Formula & Symmetry & Case & Theory & Remark & net magnetic moment μ [μ_B/atom] & lab value \\
\hline
Ag2CoSnS4 & I-42m & - & DFT (PBE) & - & 0.37 & - \\
Rh$_2$FeCr & Pmmm, orthorhombic & - & rVV10 & doubtful & 0.53 & - \\
NiPtCo$_3$Si$_5$ & P4mm, tetragonal & - & DFT (PBE) & - & 0.16 & - \\
Mn$_2$ScInO$_6$ & P$\bar{3}$m1, trigonal & AFM, alternating (0001) planes & optB88-vdW & - & 0.00 & - \\
GaCoMnV & P$\bar{4}$3m, cubic & - & DFT (PBE) & - & 0.03 & GaCoMnV (alloy, Fm-3m): saturation moment per atom 0.0925 μB (5 K, magnetization) \\
CoAgSi$_2$O$_6$ & C2/c, monoclinic & - & PBE+U & - & 0.20 & - \\
CrHf$_4$N$_5$ & I4/m, tetragonal & - & RPBE & - & 0.22 & - \\
In$_2$Co$_4$BaGe$_4$ & I$\bar{4}$2m, tetragonal & - & DFT (PBE) & - & 0.00 & - \\
Fe$_2$Rb$_2$O$_3$ & Pnma, orthorhombic & - & PBE+U & - & 0.00 & - \\
FeP (iron monophosphide) & Pnma, orthorhombic & fixed FeAs cell & DFT (LDA) & - & 0.00 & - \\
RuHfSr$_2$O$_6$ & C2/m, monoclinic & +4.5% equibiaxial strain in (001), other strain components zero & MS2 & - & 0.20 & - \\
honeycomb sodium iridate & - & uniaxial strain ∥ [010]: +2.4% & HSEsol & - & 0.17 & - \\
MoCoSi & F-43m & - & DFT (r2SCAN) & - & 0.30 & - \\
MnNbBaP$_2$ & I$\bar{4}$m2, tetragonal & - & optB88-vdW & - & 0.34 & - \\
K3ErI6 & Fm-3m & - & DFT (PBEsol) & - & 0.30 & - \\
VSnS$_2$Se$_2$ & - & 2D slab, fixed SnHfS$_2$Se$_2$ cell & DFT (PBEsol) & - & 0.10 & - \\
ordered MnP$_{0.5}$As$_{0.5}$ & Pmc2$_1$, orthorhombic & - & DFT (PBE) & - & 0.78 & - \\
MgCuO2 & R-3m & - & PBE+U & - & 0.25 & - \\
SnMn$_3$PbO$_9$ & Cc, monoclinic & - & PBE+U & - & 0.50 & - \\
Sn$_2$Pd$_2$Eu & P4/nmm, tetragonal & +0.75% (100) biaxial strain & DFT (PBEsol) & - & 1.38 & - \\
NiCoFe$_2$B$_4$ & Pm, monoclinic & - & DFT (PBEsol) & - & 0.12 & - \\
MnFePtNi & P4mm & -1.6% biaxial strain in the (110) plane & revTPSS & - & 1.88 & - \\
FeCoNi2B4 & Pmm2 & - & DFT (PBE) & - & 0.17 & - \\
MnRbSb & P4/nmm, tetragonal & +1.5% (001) biaxial strain & DFT (PBEsol) & - & 0.00 & - \\
CoCdO$_2$ & R3m, rhombohedral & - & DFT (PBEsol) & not the ground state & 0.77 & - \\
TiCsICl$_2$ & P4/mmm, tetragonal & uniaxial strain ∥ [100]: -2.25% & DFT (r2SCAN) & - & 0.40 & - \\
Ir$_2$Co & P$\bar{3}$m1, trigonal & +2% (0001) biaxial strain & DFT (r2SCAN) & - & 0.62 & - \\
RuTiBa$_2$O$_6$ & Fm$\bar{3}$m, cubic & starting from the I4/m structure & hybrid DFT (HSE06) & doubtful & 0.20 & - \\
VS2 & Pa-3 & +2% biaxial strain in the (001) plane & revPBE & - & 0.51 & - \\
Sn$_3$VS$_8$ & P2/m, monoclinic & uniaxial strain ∥ [100]: +1.5%, transverse dimensions constant & DFT (LDA) & - & 0.06 & - \\
FePd$_2$LiO$_4$ & P4/nmm, tetragonal & - & PBE+U & - & 0.00 & - \\
CuAg$_2$Co & Pmm2, orthorhombic & at p = 9 GPa & DFT (PBEsol) & - & 0.38 & - \\